Measurements on PtSi (Pnma) find a formation enthalpy of -120 kJ/mol (298.15 K).
Task: estimate the AM05 result for PtSi (platinum silicide) [P4/nmm].
Answer: formation energy -0.67 eV/atom

Task: estimate the r2SCAN+SOC result for Hf2WAl3 [R-3m].
Answer: formation energy -0.40 eV/atom

In the lab, MoB2 (hexagonal, P6/mmm) shows a formation enthalpy of -96.3 kJ/mol (298 K).
Q: What does r2SCAN meta-GGA give for MoB2 (molybdenum diboride) [P6_3/mmc]?
A: The formation energy is -0.45 eV/atom.

Q: What does DFT-LDA give for MgBePH [P3m1]?
A: The formation energy is -0.39 eV/atom.